Calculated properties

ZnCd3Te4 (space group #115) was studied in DFT-PBEsol, where its unit cell dimension a equals 4.507 angstrom, its unit-cell edge length c equals 12.83 angstrom, its D_calc equals 5.819 g/cm^3 and its average distance from each atom to its closest neighbor equals 2.749 angstrom. ZrMoSe4 (space group Pmmn) was studied in r2SCAN+rVV10 (remark: without LO-TO splitting), where its highest-frequency Γ mode without LO–TO splitting equals 292 cm⁻¹. Within DFT-HSE06, Zn5S3SeTe (space group #160) is found to have a calculated direct gap Eg,dir of 1.231 eV. ZnV3 (space group #223) was studied in MACE-MPA-0 (machine-learned potential), where its heat of formation equals 0.02 eV per atom. Lu2CsF7 (space group #65) was studied in SevenNet-0 (machine-learned potential), where its GH equals 34.23 GPa, its aggregate Young's modulus Y (VRH) equals 88.37 GPa, its Γ-point frequency of the computational cell's topmost phonon branch equals 482.8 cm⁻¹, its Poisson's ratio (Voigt–Reuss–Hill average) equals 0.291, its longitudinal sound speed in the polycrystalline material equals 4.396 km/s and its transverse elastic wave velocity in the polycrystal equals 2.388 km/s. FrRbK2OI2 (space group I4mm) was studied in PET-MAD-S 1.6 (machine-learned potential), where its B0 equals 11 GPa. AuIn2 (space group Fm-3m) was studied in DFT-PBEsol, where its B0 equals 69 GPa. Within DFT (LDA), ZrAlSiN (space group #186) (remark: doubtful: it includes the strain energy of another functional's geometry) is found to have a heat of formation of -0.62 eV per atom. Within PET-OMat-S (machine-learned potential), HfSr2S4 (space group #55) is found to have a B0 of 52 GPa. Pd4RuTi3 (space group #123) was studied in vdW-DF-cx (remark: doubtful: it includes the strain energy of another functional's geometry), where its heat of formation equals -0.66 eV per atom. BaIr (space group R-3m) (at 8 GPa) was studied in DFT-HSE06, where its calculated bandgap equals 0.00 eV. Within DFT-HSE06, CdNi2Ba (space group #166) (with the lattice vectors of BaRh2Cd) is found to have a calculated bandgap of 0.00 eV. ZnSn2PbTe4 (space group #12) was studied in OFR2 (remark: doubtful: it includes the strain energy of another functional's geometry), where its heat of formation equals -0.27 eV per atom. Cu2GaAlSe4 (space group I-4) (on the lattice of Cu2GaAlS4) was studied in DFT-PBEsol, where its calculated bandgap equals 1.32 eV. In experiments on unstrained CuAl0.5Ga0.5Se2 (alloy), the band gap is 2.21 eV (single crystal, 10 K, from A exciton series, wavelength-modulated reflectivity). Within DFT-r2SCAN, Mg3ZnS3Se (space group #160) ((11-20) in-plane biaxial strain of +1%) is found to have a strain along the (11-20) plane normal of -0.817 %. Within DFT-PBEsol, zinc-blende BP (under +4.5% shear between [110] and [001]) (remark: without LO-TO splitting) is found to have a highest-frequency Γ mode without LO–TO splitting of 833 cm⁻¹. As measured, unstrained BP (zinc blende, F-43m) has a highest zone-centre phonon of 794 cm⁻¹ (300 K, Raman scattering). Within r2SCAN+D4, In2Al3N5 (space group I-4m2) is found to have a heat of formation of -0.98 eV per atom. Within DFT-PBEsol, BaY (space group P-3m1) is found to have an intrinsic resistivity at 300 K of 101.9 uOhm cm. NbTiMo4 (space group Cmmm) was studied in DFT-PBEsol, where its B0 equals 230 GPa. BaSi2 (space group #194) was studied in DFT (LDA), where its heat of formation equals -0.44 eV per atom. As measured, BaSi2 (Pnma) has a formation enthalpy of -140 kJ/mol (powder, Knudsen effusion vapour pressures). Ge3C (space group #44) was studied in r2SCAN+SOC, where its electronic density of states near the Fermi level (within about 0.2 eV) equals 0.189 states/eV per atom. Ba2GeTe2F2 (space group #115) was studied in DFT-PBEsol, where its mean atomic volume equals 28.2 Å³/atom. Within HSE06+D3(BJ), Nb2SO3 (space group Pm) (remark: doubtful: the cell and its end members may not have kept one structure) is found to have an energy relative to the composition-weighted average of NbO2 and NbS2 in their R3m forms of 7.013 meV per atom. BN (space group #42) (P = 2 GPa) was studied in evGW0@r2SCAN, where its calculated bandgap equals 4.86 eV. In the lab, BN (phase not stated) at ambient pressure shows a band gap of 6.4 eV (300 K, indirect).